{"formula": "Na2CuTiO4", "sg": "C2/m", "xc": "r2SCAN+U", "shear modulus [GPa]": 69, "elastic modulus [GPa]": 172}
{"formula": "Bi2Ta3Nb3S12", "sg": "P321", "xc": "HSE06", "net magnetization [Bohr magnetons per atom]": 0.00}
{"formula": "W6MoTe14", "sg": "P6_3/m", "xc": "HSE06", "formation energy per atom [eV atom⁻¹]": -0.16}
{"formula": "beta-InSe", "sg": "P63/mmc", "xc": "Boltzmann equation in r2SCAN+rVV10", "coherence fraction κC/(κP + κC) at room temperature from r2SCAN BTE calculations [%]": 0.44, "κL,max/κL,min at room temperature (r2SCAN, BTE)": 7.24, "lattice contribution to the thermal conductivity along the least conducting axis at room temperature, calculated by solving the BTE with the r²SCAN functional [W/(m K)]": 1.66, "⟨Γ/ω⟩ (phonon BTE, r2SCAN, 300 K) [%]": 0.91, "BTE-calculated mean phonon thermal conductivity κph at room temperature using the r²SCAN functional [W/(m K)]": 8.59, "observed": "InSe (R3m): thermal conductivity = 0.76 W/(m K) (along c, 295 K, time-domain thermoreflectance)"}
{"formula": "Tl2SeS", "sg": "Fmmm", "xc": "r2SCAN+rVV10", "density [g/cm^3]": 7.96, "energy above the convex hull of competing phases [meV atom⁻¹]": 4, "energy of cohesion [eV atom⁻¹]": 2.97}
{"formula": "Zn2TeSe", "sg": "P-4m2", "xc": "HSE06", "calculated direct gap Eg^dir [eV]": 1.99, "calculated band gap with SOC [eV]": 1.73, "observed": "ZnSe0.5Te0.5 (alloy, F-43m): band gap = 2.3 eV"}
{"formula": "CdAl3SiN5", "sg": "P2_1", "xc": "r2SCAN+rVV10", "V/N [Å³/atom]": 10.9}
{"formula": "HgGeTe", "sg": "P3m1", "xc": "r2SCAN+rVV10", "V/N [Å³/atom]": 27.1}